DFT (r2SCAN) predicts that ordered HgTe0.5S0.5 [P4/mmm] has a lattice parameter a of 4.137 Å, a c-axis lattice parameter of 5.836 Å, a density ρ of 9.323 g/cm³ and an average distance from each atom to its closest neighbor of 2.918 Å. hybrid DFT (HSE06) predicts that Ta2Y3N5O2 [I4/mmm] has a lattice parameter a of 4.013 Å, a c-axis lattice parameter of 19.62 Å, a density ρ of 7.679 g/cm³, an average distance from each atom to its closest neighbor of 2.111 Å, a shortest N nearest-neighbour distance of 1.972 Å and a maximum first-shell N–neighbour separation r_max of 2.013 Å. In the lab, C8H19AlCl2N2 (P21) shows a = 7.146, b = 9.191, c = 10.048 Å (single crystal, 100 K, single-crystal X-ray diffraction, on the paper's own axes). HSE06+D3 gives C8H19AlCl2N2 [P2_1] a lattice parameter a of 7.103 Å, a unit-cell parameter b of 9.091 Å, a c-axis lattice parameter of 9.935 Å, a density ρ of 1.316 g/cm³, an average distance from each atom to its closest neighbor of 1.215 Å and an angle β between the conventional lattice vectors a and c of 108.4 deg. Experiment gives CdS (P63mc) a density of 4.87 g/cm³. DFT (PBEsol) gives CdS [P4_2/mnm] a lattice parameter a of 7.098 Å, a c-axis lattice parameter of 4.154 Å, a density ρ of 4.586 g/cm³ and an average distance from each atom to its closest neighbor of 2.500 Å. DFT (PBEsol) gives Al2Os3Mn [Cmmm] (at 8 GPa) a lattice parameter a of 4.176 Å, a unit-cell parameter b of 12.50 Å, a c-axis lattice parameter of 2.948 Å, a density ρ of 14.67 g/cm³, an average distance from each atom to its closest neighbor of 2.535 Å and an average first-shell bond length around the Os site of 2.689 Å. DFT (PBEsol) gives Ru3Mo2 [P3m1] (at 12 GPa) a lattice parameter a of 2.695 Å, a c-axis lattice parameter of 21.70 Å, a density ρ of 12.05 g/cm³ and an average distance from each atom to its closest neighbor of 2.640 Å. In the lab, HgS (F-43m) shows a = 5.82 Å (zincblende) and a density of 7730 kg/m³ (β, 298 K). DFT (r2SCAN) gives metacinnabar (HgS) a lattice parameter a of 5.938 Å, a density ρ of 7.380 g/cm³, an average distance from each atom to its closest neighbor of 2.571 Å, a shortest Hg nearest-neighbour distance of 2.571 Å and a maximum first-shell Hg–neighbour separation r_max of 2.571 Å. hybrid DFT (HSE06) predicts that Mg5CaAs4 [P-3m1] (+1% biaxial strain in the (0001) plane) has a lattice parameter a of 4.347 Å, a c-axis lattice parameter of 13.75 Å, a density ρ of 3.404 g/cm³, an average distance from each atom to its closest neighbor of 2.714 Å, a shortest Ca nearest-neighbour distance of 3.082 Å and a maximum first-shell Ca–neighbour separation r_max of 3.082 Å. HSE06+D3 gives PF3 [Ama2] (at 4 GPa) a lattice parameter a of 7.296 Å, a unit-cell parameter b of 7.754 Å, a c-axis lattice parameter of 3.926 Å, a density ρ of 2.631 g/cm³, an average distance from each atom to its closest neighbor of 1.576 Å and a shortest P nearest-neighbour distance of 1.574 Å. DFT (r2SCAN) gives Be2Si2P3As [C2] a lattice parameter a of 11.52 Å, a unit-cell parameter b of 5.167 Å, a c-axis lattice parameter of 5.173 Å, a density ρ of 2.919 g/cm³, an average distance from each atom to its closest neighbor of 2.203 Å and an angle β between the conventional lattice vectors a and c of 116.5 deg. rVV10 predicts that C4H4I2ZnN2 [Imma] (at 3 GPa) has a lattice parameter a of 7.181 Å, a unit-cell parameter b of 7.717 Å, a c-axis lattice parameter of 12.60 Å, a density ρ of 3.800 g/cm³, an average distance from each atom to its closest neighbor of 1.476 Å and a shortest C nearest-neighbour distance of 1.085 Å. r²SCAN+D3(BJ) gives HBr [I4mm] (remark: doubtful) a lattice parameter a of 4.126 Å.